First-principles data

When RuNi5 (Amm2) (+2.4% isotropic strain within the (010) plane) is calculated with MACE-MPA-0 (machine-learned potential), the volume is 11.8 Å³/atom.
We ran PBEsol on Pt5SnSb (P4/mmm) and found that its volume is 17.3 Å³/atom.
We ran r²SCAN on HfNbSi4C6 (Cm) and found that its volume is 11.8 Å³/atom.
When LiMnZrS4 (Imma) is calculated with r²SCAN, the volume is 20.1 Å³/atom.
Experiment gives unstrained Pt7Cu (Fm-3m) a volume of 14.77 Å³/atom (diffraction). When Pt7Cu (Fm-3m) (+1% biaxial strain in the (001) plane) is calculated with PBEsol, the volume is 14.7 Å³/atom.
When Sc4SbTe4 (C2/m) is calculated with PBEsol, the volume is 26.6 Å³/atom.
Experiment gives unstrained Y2Mo2O7 (Fd-3m) a volume of 12.17 Å³/atom (diffraction). When Y2Mo2O7 (Fd-3m) (-1% isotropic strain within the (001) plane) is calculated with PBEsol, the volume is 12.0 Å³/atom.
We ran vdW-DF-cx on Sc6In2N (Fm-3m) and found that its volume is 19.7 Å³/atom.
We ran SevenNet-l3i5 (machine-learned potential) on CoPt2PdSi4 (Pm) and found that its volume is 14.4 Å³/atom.
When LiTlBr2Cl2 (Cm) is calculated with r2SCAN+D3(BJ), the volume is 26.0 Å³/atom.
Experiment gives unstrained AlAs (F-43m) a volume of 22.67 Å³/atom (diffraction). We ran OFR2 on NiAs-type aluminium arsenide (P63/mmc) (-1% [0001] uniaxial strain) and found that its volume is 17.9 Å³/atom.
We ran SCAN+rVV10 on InAlO3 (R3c) (-0.5% isotropic strain within the (0001) plane) and found that its volume is 10.0 Å³/atom.
When Nb2VPt (P42/mmc) (ferromagnetic order) is calculated with HSE06 (remark: doubtful), the volume is 16.2 Å³/atom.
When NbO2 (I41/a) is measured, the volume is 11.72 Å³/atom (diffraction). We ran HISS on distorted-rutile niobium(IV) oxide (I41/a) and found that its volume is 11.5 Å³/atom.
When Pt5Se9Te (Cm) is calculated with rev-vdW-DF2, the volume is 21.0 Å³/atom.
We ran r²SCAN on Rb2HfClBr5 (I4mm) and found that its volume is 33.5 Å³/atom.
Experiment gives CaAl2O4 (P21/c) at ambient pressure a volume of 12.73 Å³/atom (diffraction). We ran r²SCAN on calcium ferrite-type CaAl2O4 (at 8 GPa) and found that its volume is 9.1 Å³/atom.
We ran PET-OMat-S (machine-learned potential) on Ti3Co4 (I4/mmm) and found that its volume is 13.0 Å³/atom.
When Hf5Rh (C2/m) is calculated with MACE-MPA-0 (machine-learned potential), the volume is 20.5 Å³/atom.
When Ti2NbCo8Al (Fmmm) is calculated with PET-OMAD-S (machine-learned potential), the volume is 11.5 Å³/atom.
We ran r²SCAN on MoRh6Ga (P4/mmm) (+2.4% [100] uniaxial strain) and found that its volume is 14.0 Å³/atom.
We ran WC on HgMg5Se4Te2 (P3m1) and found that its volume is 29.1 Å³/atom.
When HfNb4N5 (C2/m) is calculated with r²SCAN, the volume is 11.0 Å³/atom.
We ran PET-OMat-S+D3(BJ) (machine-learned potential) on NaAcPb2S4 (Cccm) and found that its volume is 25.9 Å³/atom.